With PBEsol, we obtain for ordered Mg2Sn0.5Si0.5O4 (P3m1) a K_0 of 109 GPa.
With r²SCAN+rVV10, we obtain for Fe (Fm-3m) (remark: doubtful) a K_0 of 322 GPa. Measurements on Fe (bcc, Im-3m) find a bulk modulus of 160 GPa.
Calculations on Pd (Fm-3m) with LDA yield a K_0 of 227 GPa. Experiment gives it a bulk modulus of 189 GPa (fcc, 293 K, adiabatic).
With vdW-DF, we obtain for Sb (Im-3m) a K_0 of 46 GPa. When Sb (R-3m) is measured, the bulk modulus is 38 GPa (adiabatic, ultrasonics).
Calculations on Sc2GaAlO6 (R3) with PBEsol yield a K_0 of 205 GPa.
With PET-OMAD-S (machine-learned potential), we obtain for TiHfCN (P4/mmm) a K_0 of 253 GPa.
Calculations on VNiGeSi (Pm) with SevenNet-0 (machine-learned potential) yield a K_0 of 160 GPa.
With PBE, we obtain for hcp Au (P63/mmc) a K_0 of 137 GPa. As measured, Au (fcc, Fm-3m) has a bulk modulus of 173 GPa (293 K, adiabatic, from elastic moduli).
With PET-OMat-S (machine-learned potential), we obtain for RuPdNi2Si8 (P4/mmm) a K_0 of 147 GPa.
With SevenNet-0 (machine-learned potential), we obtain for Ag4TeO5 (P-1) a K_0 of 44 GPa.
With WC, we obtain for ordered Mg0.75Hg0.25F2 (C2/m) a K_0 of 73 GPa.
Calculations on Ga2AlAs2Sb (Imm2) with PET-MAD-S 1.6 (machine-learned potential) yield a K_0 of 60 GPa.
Calculations on antiperovskite Sc3InN with MACE-MPA-0 (machine-learned potential) yield a K_0 of 101 GPa.
Calculations on K2TaSbO6 (Fm-3m) with SevenNet-0 (machine-learned potential) yield a K_0 of 151 GPa.
With PBE, we obtain for Cs2SnI6 double perovskite a K_0 of 9 GPa.
With GFN1-xTB (tight binding), we obtain for In3P2As (Cc) a K_0 of 63 GPa.
With r2SCAN, we obtain for TiBr2 (Fm-3m) a K_0 of 48 GPa.
With PBEsol, we obtain for Mn (Im-3m) a K_0 of 308 GPa. As measured, Mn (I-43m) has a bulk modulus of 119 GPa (298 K).
With SevenNet-l3i5 (machine-learned potential), we obtain for ordered Nb0.5Ta0.5C (P4/mmm) a K_0 of 310 GPa.
Calculations on CdPbO3 (R32) with SevenNet-l3i5 (machine-learned potential) yield a K_0 of 113 GPa.
With PET-MAD-S 1.6 (machine-learned potential), we obtain for ZnGePSb (Pmm2) a K_0 of 61 GPa.
With PET-OMat-S (machine-learned potential), we obtain for hcp Pt (P63/mmc) a K_0 of 247 GPa. Experiment gives Pt (Fm-3m) a bulk modulus of 280.1 GPa (single crystal, adiabatic).
With PET-OMAD-S (machine-learned potential), we obtain for delta-TiN (at the lattice parameters of GaN) a K_0 of 269 GPa. In the lab, unstrained TiN (Fm-3m) shows a bulk modulus of 277 GPa.
With MACE-MPA-0 (machine-learned potential), we obtain for hP12-WB2 (P63/mmc) a K_0 of 327 GPa. In experiments on it, the bulk modulus is 349 GPa (powder, ultrasonic).